NbBiO₄ (C2/c), biaxially strained by -0.75% in the (010) plane by SevenNet-l3i5 (machine-learned potential) -> average volume per atom 13.6 Å3/atom [experiment: unstrained NbBiO4 (P-1): volume 13.55 Å³/atom (diffraction)]
Lu2Nb2SiO9 (C2/m) by DFT-PBEsol -> heat of formation -2.99 eV atom⁻¹
SnIn₂FeO₆ (R3) by DFT (r2SCAN) (remark: doubtful: the run may have ended in a false, metastable or unconverged electronic or spin state) -> average Fe-site bond length (6 nearest neighbors) 2.146 Å
Ta3IrNi3Si5 (R3m) by v2-sregTM -> density of states within about 0.4 eV of the Fermi energy 0.427 states/eV per atom
PtPdCo₆Ti₈ (P2/m) by DFT (r2SCAN) -> heat of formation -0.48 eV atom⁻¹
CrLiKO₄ (I-4), biaxially strained by -1% in the (001) plane by PET-MAD-S 1.6 (machine-learned potential) -> average volume per atom 17.1 Å3/atom [experiment: unstrained CrLiKO4 (Pna21): volume 15.01 Å³/atom (diffraction)]
CdZnS2 (P-4m2) by GW (G0W0 from PBE) -> calculated min. direct gap 2.369 eV
Ti2W2SSe7 (P3m1) by DFT (LDA) -> calculated VBM–CBM gap 0.00 eV
ErAl2 (Fd-3m) by DFT-PBEsol -> average volume per atom 19.7 Å3/atom
CaFe2C2 (I4/mmm) by hybrid DFT (HSE06) -> calculated VBM–CBM gap 0.00 eV
InTa₈ (I4/mmm) by PET-OMat-S (machine-learned potential) -> heat of formation 0.04 eV atom⁻¹
rock-salt CdO, +2% biaxial strain in (001), no Poisson relaxation by vdW-DF3-opt1 -> density of states within about 0.2 eV of the Fermi energy 0.237 states/eV per atom, average Fermi velocity 2.244 10⁵ m/s
Ag₄PtSc₅ (P4/mmm) by DFT-PBEsol -> heat of formation -0.49 eV atom⁻¹
InSbTe₄ (P-1) by BEEF-vdW (remark: doubtful: it includes the strain energy of another functional's geometry) -> heat of formation -0.04 eV atom⁻¹
Al₃Ga₅Se₇S (P3m1), pressurized to 2 GPa by MACE-MPA-0+D3(BJ) (machine-learned potential) -> average volume per atom 23.3 Å3/atom
AgMn₂Ta₃ (P4/mmm) by SG4 -> average volume per atom 15.1 Å3/atom